MACE-MPA-0 (machine-learned potential) run on PtPd2Ni3Si3 in Pm, +2% biaxial strain in the (001) plane finished: volume = 13 Å³ per atom
PET-OMat-S (machine-learned potential) run on Sr₂FeOsO₆ in P4/mmm finished: volume = 13 Å³ per atom
PET-OMat-S (machine-learned potential) run on In₃SbSeTe₅ in Cm finished: volume = 33 Å³ per atom
revPBE run on B2 RuAl in Pm-3m, +1.6% uniaxial strain along [001] finished: volume = 14 Å³ per atom; vs measured: unstrained RuAl (Pm-3m): volume = 13.39 Å³/atom (diffraction)
PET-OMat-S (machine-learned potential) run on ordered InSe₀.₇₅S₀.₂₅ in Pm3̄m, -1.5% uniaxial strain along [111] finished: volume = 25 Å³ per atom
DFT-PBEsol run on ordered GeSe₀.₅Te₀.₅ in R3̄m, at 1.5 GPa finished: volume = 23 Å³ per atom
PBE+D3(BJ) run on TiSnTaS₆ in P3m1, +1% biaxial strain in the (0001) plane finished: volume = 20 Å³ per atom
PBE+D3 run on CsCu2I3 in Cmcm finished: volume = 35 Å³ per atom; vs measured: volume = 35.30 Å³/atom (diffraction)
EAM (force field) run on MoPb₂ in P6₄22 finished: volume = 25 Å³ per atom
DFT-PBEsol run on α-quartz-type aluminum orthophosphate, at 15 GPa finished: volume = 10 Å³ per atom; vs measured: AlPO4 (P3121) at ambient pressure: volume = 12.86 Å³/atom (diffraction)
DFT-PBE run on MgTiO3 in R3m finished: volume = 12 Å³ per atom; vs measured: MgTiO3 (R-3): volume = 10.26 Å³/atom (diffraction)
RPBE+D3 run on zinc blende gallium(III) phosphide in F4̄3m finished: volume = 21 Å³ per atom; vs measured: volume = 20.24 Å³/atom (diffraction)
GFN1-xTB (tight binding) run on ordered Ga₀.₇₅Al₀.₂₅As in Cm finished: volume = 23 Å³ per atom
MACE-MPA-0 (machine-learned potential) run on LiCu₃O₂ in Pn3̄m finished: volume = 11 Å³ per atom
rSCAN run on Cu (copper) in Fm3̄m finished: volume = 11 Å³ per atom; vs measured: volume = 11.81 Å³/atom (diffraction)
DFT (LDA) run on MgZnO2 in P3m1, P3m1 order with 12% unlike pairs finished: volume = 12 Å³ per atom